Calculated properties

r²SCAN run on Y6Fe4AgAu [I4/mmm] (remark: doubtful: it relaxed to a cell whose proportions differ from the given one's by over 8%) finished: magnetic moment = 0.62 μB per atom
HSE run on MgAl2Se4 [Ama2, #40] finished: volume = 25.6 Å³ per atom
r²SCAN+D3(BJ) run on stibnite (Sb2S3) finished: electron effective mass = 0.41 electron masses
r²SCAN run on HgO [R3m, #160], constrained to the CdO lattice finished: computed band gap = 0.00 eV; vs measured: unstrained HgO (Pnma): band gap = 2.19 eV (powder, photoconductivity)